Computed values

LaRuF7 in P212121; r²SCAN+rVV10 (remark: the magnetic order is undecided); maximum local magnetic moment 1.13 μB; magnetic polarization J 0.00 T; magnetic energy difference ΔE = E_other − E_FM (lowest-energy other order) 0.0 meV per magnetic atom
Cs7KTl4Mn4Br8Cl16 in C2; r²SCAN+rVV10; maximum local magnetic moment 4.28 μB; magnetic polarization J 0.00 T; magnetic energy difference ΔE = E_other − E_FM (lowest-energy other order) -32 meV per magnetic atom
CoRuWTe6 in Pnma; r²SCAN+rVV10; maximum local magnetic moment 0.64 μB; magnetic polarization J 0.00 T; unsigned degree of spin polarisation at E_F 0.00 %; magnetic energy difference ΔE = E_other − E_FM (lowest-energy other order) -13 meV per magnetic atom
tetragonal Cr2ZrO4 in I41/a, No. 88; r²SCAN+U; maximum local magnetic moment 2.83 μB; magnetic polarization J 0.00 T; magnetic energy difference ΔE = E_other − E_FM (lowest-energy other order) -363 meV per magnetic atom
orthorhombic WMn2Fe2Ge in Amm2, No. 38; r²SCAN+rVV10; maximum local magnetic moment 3.66 μB; magnetic polarization J 0.00 T; unsigned degree of spin polarisation at E_F 0.00 %; magnetic energy difference ΔE = E_other − E_FM (lowest-energy other order) -9 meV per magnetic atom
monoclinic HfMo2O6 in P21/c, No. 14; r²SCAN; maximum local magnetic moment 0.40 μB; magnetic polarization J 0.00 T
monoclinic Mg3MnScN4 in P2/c, No. 13; r²SCAN; maximum local magnetic moment 2.78 μB; magnetic energy difference ΔE = E_other − E_FM (lowest-energy other order) -332 meV per magnetic atom
tetragonal TiMn2Rh in P4mm, No. 99; r²SCAN (remark: the magnetic order is undecided); maximum local magnetic moment 3.89 μB; magnetic polarization J 0.00 T; unsigned degree of spin polarisation at E_F 0.00 %; magnetic energy difference ΔE = E_other − E_FM (lowest-energy other order) -206 meV per magnetic atom
trigonal Li4NiCuN2 in P-3m1, No. 164; r²SCAN; maximum local magnetic moment 0.68 μB; magnetic polarization J 0.14 T; unsigned degree of spin polarisation at E_F 92 %; magnetic energy difference ΔE = E_other − E_FM (lowest-energy other order) 5 meV per magnetic atom
BaLaMnF7 in Pna21; r²SCAN+U (remark: the magnetic order is undecided); maximum local magnetic moment 4.28 μB; magnetic polarization J 0.40 T; magnetic energy difference ΔE = E_other − E_FM (lowest-energy other order) 0.0 meV per magnetic atom
monoclinic Co3NiSn2 in P21/m, No. 11; r²SCAN; maximum local magnetic moment 1.71 μB; magnetic polarization J 0.00 T; unsigned degree of spin polarisation at E_F 0.00 %; magnetic energy difference ΔE = E_other − E_FM (lowest-energy other order) -12 meV per magnetic atom
tetragonal MnCoGa2 in P4/mmm, No. 123; r²SCAN; maximum local magnetic moment 3.38 μB; magnetic polarization J 0.00 T; unsigned degree of spin polarisation at E_F 0.00 %; magnetic energy difference ΔE = E_other − E_FM (lowest-energy other order) -119 meV per magnetic atom [experiment: MnCoGa2 (Fm-3m): saturation moment per atom 0.335 μB (5 K, magnetometry)]
orthorhombic YCo2Cu3 in Cmmm, No. 65; PBEsol (remark: the magnetic order is undecided); maximum local magnetic moment 1.08 μB; magnetic polarization J 0.00 T; unsigned degree of spin polarisation at E_F 0.00 %; magnetic energy difference ΔE = E_other − E_FM (lowest-energy other order) -2 meV per magnetic atom
V3Se5 in C2/c; r²SCAN+rVV10; maximum local magnetic moment 1.91 μB; magnetic polarization J 0.36 T; unsigned degree of spin polarisation at E_F 100 %; magnetic energy difference ΔE = E_other − E_FM (lowest-energy other order) 6 meV per magnetic atom
YMnO2(BO3) in P3c1; r²SCAN+U (remark: the magnetic order is undecided); maximum local magnetic moment 2.73 μB; magnetic polarization J 0.40 T; magnetic energy difference ΔE = E_other − E_FM (lowest-energy other order) 0.0 meV per magnetic atom
monoclinic SnIrO4 in P2/m, No. 10; r²SCAN+rVV10; maximum local magnetic moment 0.30 μB; magnetic polarization J 0.00 T; unsigned degree of spin polarisation at E_F 0.00 %; magnetic energy difference ΔE = E_other − E_FM (lowest-energy other order) -11 meV per magnetic atom
triclinic ZrCo2Ag in P-1, No. 2; r²SCAN (remark: the magnetic order is undecided); maximum local magnetic moment 1.68 μB; magnetic polarization J 0.00 T; unsigned degree of spin polarisation at E_F 0.00 %; magnetic energy difference ΔE = E_other − E_FM (lowest-energy other order) -3 meV per magnetic atom
hexagonal Cr2CAs in P63/mmc, No. 194; r²SCAN; maximum local magnetic moment 2.02 μB; magnetic polarization J 0.00 T; unsigned degree of spin polarisation at E_F 0.00 %; magnetic energy difference ΔE = E_other − E_FM (lowest-energy other order) -146.7 meV per magnetic atom
Sr2Cu3Co2N3 in P4mm; r²SCAN; maximum local magnetic moment 1.35 μB; magnetic polarization J 0.00 T; magnetic energy difference ΔE = E_other − E_FM (lowest-energy other order) -258 meV per magnetic atom
monoclinic Mn2VO5 in C2/c, No. 15; HSE06; maximum local magnetic moment 4.16 μB; magnetic polarization J 0.12 T; magnetic energy difference ΔE = E_other − E_FM (lowest-energy other order) -35 meV per magnetic atom
Zr6AlGe in Cm; r²SCAN (remark: the magnetic order is undecided); maximum local magnetic moment 0.13 μB; unsigned degree of spin polarisation at E_F 0.00 %; magnetic energy difference ΔE = E_other − E_FM (lowest-energy other order) 3 meV per magnetic atom
trigonal CaCuZnMnSe4 in P3m1, No. 156; r²SCAN; maximum local magnetic moment 4.36 μB; magnetic polarization J 0.00 T; unsigned degree of spin polarisation at E_F 0.00 %; magnetic energy difference ΔE = E_other − E_FM (lowest-energy other order) -66 meV per magnetic atom
tetragonal Zr2Co2In in P4/mbm, No. 127; r²SCAN; maximum local magnetic moment 1.40 μB; magnetic polarization J 0.00 T; unsigned degree of spin polarisation at E_F 0.00 %; magnetic energy difference ΔE = E_other − E_FM (lowest-energy other order) -32 meV per magnetic atom
SrGdMnFeO6 in P21; r²SCAN+U (remark: the magnetic order is undecided); maximum local magnetic moment 6.89 μB; magnetic polarization J 1.54 T; magnetic energy difference ΔE = E_other − E_FM (lowest-energy other order) 0.0 meV per magnetic atom
IrO3F in P21/c; r²SCAN+rVV10; maximum local magnetic moment 0.50 μB; magnetic polarization J 0.00 T; unsigned degree of spin polarisation at E_F 0.00 %; magnetic energy difference ΔE = E_other − E_FM (lowest-energy other order) -21 meV per magnetic atom
monoclinic LiFeGeO4 in Pc, No. 7; r²SCAN+U; maximum local magnetic moment 3.83 μB; magnetic polarization J 0.00 T; magnetic energy difference ΔE = E_other − E_FM (lowest-energy other order) -1 meV per magnetic atom
Y2NiSiO6 in P21/c; HSE06 (remark: the magnetic order is undecided); maximum local magnetic moment 1.71 μB; magnetic polarization J 0.00 T; magnetic energy difference ΔE = E_other − E_FM (lowest-energy other order) 0.0 meV per magnetic atom
tetragonal Cu4Si3O10 in I41/amd, No. 141; r²SCAN+U; maximum local magnetic moment 0.71 μB; magnetic polarization J 0.00 T; magnetic energy difference ΔE = E_other − E_FM (lowest-energy other order) -6 meV per magnetic atom
O3-lithium chromite; r²SCAN+U+rVV10; maximum local magnetic moment 2.40 μB; magnetic polarization J 0.00 T; magnetic energy difference ΔE = E_other − E_FM (lowest-energy other order) -49 meV per magnetic atom [experiment: ordered moment 2.68 μB (for Cr, neutron diffraction)]
tetragonal TcFe2P in I-4, No. 82; r²SCAN; maximum local magnetic moment 2.40 μB; magnetic polarization J 1.06 T; unsigned degree of spin polarisation at E_F 14 %; magnetic energy difference ΔE = E_other − E_FM (lowest-energy other order) 19 meV per magnetic atom
tetragonal La4NiTi2N7 in P42/mmc, No. 131; r²SCAN (remark: the magnetic order is undecided); maximum local magnetic moment 0.70 μB; magnetic polarization J 0.05 T; unsigned degree of spin polarisation at E_F 98 %; magnetic energy difference ΔE = E_other − E_FM (lowest-energy other order) 0.0 meV per magnetic atom
Ti2TaMn3Ge3 in Amm2; PBEsol (remark: the magnetic order is undecided); maximum local magnetic moment 0.47 μB; magnetic polarization J 0.01 T; unsigned degree of spin polarisation at E_F 1 %; magnetic energy difference ΔE = E_other − E_FM (lowest-energy other order) 0.0 meV per magnetic atom